Calculated properties

With HSE06 hybrid DFT, we obtain for alpha-PbO2-type GeO2 in Pbcn a volume per atom of 9 Å^3/atom. When GeO2 (P42/mnm) is measured, the volume is 9.20 Å³/atom (diffraction).

With r2SCAN meta-GGA, we obtain for Pd3Pt in P63/mmc a volume per atom of 15 Å^3/atom.

With DFT (PBEsol), we obtain for tetragonal AgCu2Zn in P4/mmm a volume per atom of 13 Å^3/atom.

Calculations on rhombohedral AsGa3Te3 in R3m (6 GPa) with PET-OMAD-S (machine-learned potential) yield a volume per atom of 22 Å^3/atom.

With DFT (PBEsol), we obtain for tetragonal Cu9Mn2Sb in P4/mmm a volume per atom of 13 Å^3/atom.

Calculations on hexagonal O11SrTa4 in P6322 (12 GPa) with r2SCAN meta-GGA yield a volume per atom of 12 Å^3/atom. Measurements on O11SrTa4 (P6322) at ambient pressure find a volume of 13.05 Å³/atom (295 K, diffraction).

With r2SCAN meta-GGA, we obtain for Cs2RuF6 in Fm-3m a volume per atom of 20 Å^3/atom.

Calculations on orthorhombic Al5BaNiPd in Imm2 with BEEF-vdW yield a volume per atom of 19 Å^3/atom.